GGA-PBE run on Ca2Mg4AsBi3 in Cm, monoclinic, -2.4% uniaxial strain parallel to [001] finished: theoretical smallest direct gap = 0.424 eV
LDA run on ordered SnHf0.5Ti0.5O3 in Fm-3m, cubic finished: theoretical smallest direct gap = 1.735 eV
HSE06@PBE run on ordered In0.5Ga0.5AlO3 in R3, rhombohedral, under an applied pressure of 4 GPa finished: theoretical smallest direct gap = 4.987 eV
optB88-vdW run on Cd6S5Se in P3m1, +0.8% biaxial strain in the (10-10) plane finished: theoretical smallest direct gap = 0.542 eV
GW (G0W0@PBE) run on CuAuRb2O2 in C2/m, monoclinic finished: theoretical smallest direct gap = 2.011 eV
PBE+SOC run on ZrSe2, isolated sheet finished: theoretical smallest direct gap = 0.962 eV
HSE03 run on NbBiO4 in Cmmm, orthorhombic, under an applied pressure of 12 GPa finished: theoretical smallest direct gap = 1.859 eV; vs observed: NbBiO4 (P-1): optical gap = 3.36 eV (at an unstated temperature, by diffuse reflectance, on a polycrystal)
HSE run on ordered Al0.75Ga0.25As in P-43m, cubic, biaxially strained by -2.25% in the (111) plane finished: theoretical smallest direct gap = 1.848 eV; vs observed: unstrained Al0.75Ga0.25As (alloy, F-43m): smallest direct gap = 2.42 eV (300 K, Schottky barrier photoresponse)
HSE06@PBE run on GeSi2N4 in P21/m, monoclinic, biaxially strained by -0.5% in the (010) plane finished: theoretical smallest direct gap = 5.479 eV
GGA-PBE run on PbF4 in I4/mmm, tetragonal finished: theoretical smallest direct gap = 2.161 eV
GGA-PBE run on ordered Hf0.25Ti0.75O2 in Cm, monoclinic finished: theoretical smallest direct gap = 2.992 eV
GGA-PBEsol run on Bi2SeTe2, isolated sheet, uniaxially strained in-plane by +1%, normal to a shortest lattice vector finished: theoretical smallest direct gap = 1.114 eV
GGA-PBE run on ordered PbZr0.5Ti0.5O3 in R3m, rhombohedral finished: theoretical smallest direct gap = 2.790 eV
PBE0@PBE run on ordered Ge0.75Si0.25O2 in P2, monoclinic, (001) biaxial strain, ε_∥ = +1%, ε_⊥ = 0 finished: theoretical smallest direct gap = 4.975 eV
GW (G0W0@PBE) run on TaScO4 in P21, monoclinic finished: theoretical smallest direct gap = 4.617 eV
HSE06@PBE run on GaB3N3P in Pmm2 finished: theoretical smallest direct gap = 2.487 eV
HSE06@PBE run on ordered LiCl0.75Br0.25 in C2/m, monoclinic, biaxially strained by -1.5% in the (001) plane finished: theoretical smallest direct gap = 6.890 eV
GW (G0W0@PBE) run on zinc-blende CdS in F-43m, +3% uniaxial strain along [001] finished: theoretical smallest direct gap = 1.865 eV; vs observed: unstrained CdS (β, zincblende, F-43m): band gap = 2.5 eV
HSE run on w-BN finished: theoretical smallest direct gap = 9.991 eV; vs observed: BN (hexagonal layered, P63/mmc): smallest direct gap = 6.36 eV (film, 300 K, photocurrent excitation spectroscopy)
HSE06@PBE run on ordered Sn0.5Ge0.5O2 in P21/c, monoclinic, biaxially strained by +1% in the (001) plane finished: theoretical smallest direct gap = 2.732 eV
GW (G0W0@PBEsol) run on ordered Ge0.5Si0.5O2 in P21/c, monoclinic finished: theoretical smallest direct gap = 5.513 eV
PBE0@PBE run on GaInO3 in Cm, monoclinic, -1.5% uniaxial strain parallel to [010] finished: theoretical smallest direct gap = 3.877 eV; vs observed: unstrained GaInO3 (β-Ga2O3 type, C2/m): band gap = 3.3 eV (approximate)
vdW-DF-C09 run on SrPbH4 in P4/nmm finished: theoretical smallest direct gap = 0.435 eV
PBE0@PBE run on WSSe, sheet, -1.5% biaxial strain in its plane finished: theoretical smallest direct gap = 3.285 eV
PBE+U run on TiSi2O6 in C2, monoclinic, -3.6% uniaxial strain parallel to [010] finished: theoretical smallest direct gap = 4.296 eV
PBE0 run on WS2 in P63/mmc finished: theoretical smallest direct gap = 3.013 eV; vs observed: smallest direct gap = 1.97 eV (roughly, as the A exciton's energy, at an unstated temperature, by spectroscopic ellipsometry, on exfoliated multilayer flakes)
LAK run on ordered Ga0.5Al0.5N in P3m1, trigonal, (10-10) biaxial strain, ε_∥ = +1.5%, ε_⊥ = 0 finished: theoretical smallest direct gap = 3.192 eV
LDA run on Sb2Se3 in C2/m finished: theoretical smallest direct gap = 0.432 eV; vs observed: Sb2Se3 (Pnma): smallest direct gap = 1.22 eV
LDA run on TiCu2MgO4 in C2/m, monoclinic, biaxially strained by +1% in the (100) plane finished: theoretical smallest direct gap = 0.867 eV
PBE0@PBE run on hexagonal CdTe finished: theoretical smallest direct gap = 2.203 eV; vs observed: CdTe (P63mc): band gap = 1.47 eV (film, UV-Vis absorption)
GGA-PBEsol run on TaAlO4 in I-4m2, tetragonal finished: theoretical smallest direct gap = 2.493 eV
B3LYP run on SnHfO4 in Pmmn, orthorhombic finished: theoretical smallest direct gap = 3.832 eV